Computed values

Crystal, Symmetry, System, observed, Theory, Result
cubic PtSb2, Fm-3m, -, -, HSE03, average DOS within approximately ±0.2 eV of the Fermi level 0.296 states/eV per atom
GeSi3, P-6m2, -2% biaxial strain in the (0001) plane, -, SOGGA11-X, calculated band gap 2.64 eV
rhombohedral AlGa4BN6, R3, -, -, AM05, conduction-band effective mass 0.27 m_e
trigonal In2Pd3, P-3m1, -, -, PBEsol, lowest ω_opt(Γ) (< 0 if imaginary) 79.03 cm-1
trigonal Ta2SrBa3O9, P-3m1, -1.2% biaxial strain in the (10-10) plane, unstrained Ta2SrBa3O9 (P63/mmc): volume 16.34 Å³/atom (diffraction), PBEsol, cell volume per atom 15.1 A^3/atom
Na4ZnAs2, R-3m, -, -, r2SCAN, cell volume per atom 26.7 A^3/atom
cubic Ga2MnV, F-43m, -, -, rSCAN, mean carrier speed at the Fermi energy 2.298 10⁵ m/s
triclinic GaAg2BSSe3, P1, +1% biaxial strain in the (001) plane, -, MACE-MPA-0 (machine-learned potential), E_strain 0.690 meV atom⁻¹; average in-plane stress (σxx + σyy)/2 (tensile > 0) 0.504 GPa